When LiIn5S4Se4 [P-42m, no. 111] (+1% uniaxial strain along [110]) is calculated with GLLB-SC, the calculated band-gap energy is 2.35 eV.

We ran r²SCAN+rVV10 on Ru2NiAgAl6 [Amm2, no. 38] and found that its E_f is -0.49 eV/atom.

We ran vdW-DF on FeCo4Pt6Ni [Pmm2] and found that its mean density of states in a window of roughly ±0.4 eV centred on E_F is 1.134 states/eV per atom, its spin polarisation near the Fermi level is -51.52 % and its maximum atom-resolved spin moment is 2.956 Bohr magnetons.

We ran DFT (PBEsol) on Cu6BiSbSe8 [Amm2, no. 38] (+2.4% biaxial strain in the (001) plane) and found that its E_strained − E_unstrained is 3.977 meV per atom and its avg. in-plane stress (+ = tension) is 1.161 GPa.

We ran DFT (r2SCAN) on HgZn3STe3 [R3m] (+1.5% biaxial strain in the (0001) plane) and found that its a is 4.341 angstrom, its cell length c is 41.78 angstrom, its D_calc is 5.929 g/cm³, its mean nearest-neighbour distance is 2.569 angstrom, its smallest first-neighbour distance of zinc is 2.325 angstrom and its longest Zn bond length in the first coordination shell is 2.654 angstrom.

We ran hybrid DFT (HSE06) on TaCrIr6 [P4/mmm, no. 123] and found that its mean density of states in a window of roughly ±0.2 eV centred on E_F is 0.421 states/eV per atom, its spin polarisation near the Fermi level is 38.27 % and its maximum atom-resolved spin moment is 2.888 Bohr magnetons.

When Ca2Pt2Ga [Immm, no. 71] is calculated with PET-OMat-S (machine-learned potential), the E_f is -0.95 eV/atom.

When Co2PtSiGe [Amm2, no. 38] (at 6 GPa) is calculated with DFT (LDA), the total magnetic moment per atom is 0.00 Bohr magnetons per atom.

We ran DFT (PBEsol) on CaMgV2O7 [C2, no. 5] and found that its electron band mass is 2.48 m_e.

When ordered SnTaS0.5Se3.5 [P3m1, no. 156] (+0.8% biaxial strain in the (0001) plane) is calculated with r²SCAN+D3(BJ), the V/N is 24.1 Å3/atom.

We ran DFT (r2SCAN) on hexagonal FeGe [P6/mmm, no. 191] and found that its a is 4.986 angstrom, its cell length c is 4.111 angstrom, its D_calc is 7.231 g/cm³ and its mean nearest-neighbour distance is 2.498 angstrom. Experiment gives FeGe (P6/mmm) a = 5.002, c = 4.055 Å (hexagonal B35 (CoSn type)).

We ran PET-OMat-S (machine-learned potential) on CoRhAl5 [R3m, no. 160] (remark: without LO-TO splitting) and found that its highest phonon wavenumber at q = 0 (without LO–TO splitting) is 366 cm-1.

We ran DFT (PBEsol) on Zr4Ti2NbBi [Amm2, no. 38] and found that its mean density of states in a window of roughly ±0.2 eV centred on E_F is 1.145 states/eV per atom.

We ran DFT (r2SCAN) on AgCuZnGeTe4 [I-4, no. 82] (+1% biaxial strain in the (001) plane) and found that its mean density of states in a window of roughly ±0.2 eV centred on E_F is 0.071 states/eV per atom, its E_strained − E_unstrained is 0.968 meV per atom and its avg. in-plane stress (+ = tension) is 0.537 GPa.

When TiW2Al5 [P4/mmm, no. 123] (+1% uniaxial strain along [110]) is calculated with MACE-MPA-0 (machine-learned potential), the V/N is 15.0 Å3/atom.

When Hf2CrMn3 [R-3m, no. 166] is calculated with DFT (PBEsol), the total magnetic moment per atom is 0.31 Bohr magnetons per atom.

When CdZrN2 [I4_1/amd, no. 141] is calculated with DFT (r2SCAN), the θ_D from the mean sound velocity is 490.7 K.

When Ta2B [I4/mcm, no. 140] is calculated with hybrid DFT (HSE06), the calculated band-gap energy is 0.00 eV. Measurements on Ta2B (I4/mcm) find a band gap of 0 eV (C16 (Al2Cu type), a metal, no gap).

When Fe7Ga3 [C2/m, no. 12] is calculated with DFT (PBEsol), the incompressibility is 183 GPa.

We ran PET-MAD-S 1.6 (machine-learned potential) on ordered Zr0.5Ti0.5SnSe [P4mm, no. 99] and found that its V/N is 21.1 Å3/atom.

We ran r²SCAN-L on TiCu2Al [P6_3/mmc, no. 194] and found that its V/N is 14.0 Å3/atom. In experiments on TiCu2Al (Fm-3m), the volume is 13.66 Å³/atom (diffraction).

When CeLuK2F8 [P4/mmm, no. 123] is calculated with SevenNet-0 (machine-learned potential), the incompressibility is 52 GPa.

We ran DFT (PBEsol) on BaLuAgS3 [Cmcm, no. 63] and found that its V/N is 22.7 Å3/atom.

When Bi2O2Te [I4/mmm] is calculated with N12, the reflectance at 589 nm is 47.57 %, the index of refraction at 589 nm is 4.877, the optical constant k at λ = 589 nm is 1.634, the index of refraction at 193 nm is 1.327 and the optical constant k at λ = 193 nm is 1.964.

When SrAuIn2Ge [I4mm, no. 107] is calculated with PET-OMAD-S (machine-learned potential), the V/N is 24.0 Å3/atom.

When InAl3Sb2As2 [R3m] is calculated with vdW-DF2, the E_f is -0.38 eV/atom.

We ran hybrid DFT (HSE06) on CaFeNiSi2 [I-4m2] (-2% biaxial strain in the (001) plane) and found that its V/N is 14.5 Å3/atom.

When Ta4NbC4 [I4/m, no. 87] is calculated with DFT (PBEsol), the mean density of states in a window of roughly ±0.2 eV centred on E_F is 0.342 states/eV per atom.

We ran DFT (PBEsol) on La4AsTe3 [Cmmm, no. 65] and found that its mean density of states in a window of roughly ±0.2 eV centred on E_F is 0.513 states/eV per atom.

When ordered Ge0.75Si0.25 [C2/m, no. 12] (+1.5% uniaxial strain along [100], other dimensions held) is calculated with DFT (r2SCAN) (remark: doubtful), the electron band mass is 0.13 m_e.

We ran PET-OMAD-S (machine-learned potential) on ordered YAl0.5In0.5N2 [Cmmm, no. 65] and found that its incompressibility is 155 GPa.

We ran PET-OMat-S (machine-learned potential) on Mo4Au [Fmmm, no. 69] and found that its V/N is 16.2 Å3/atom.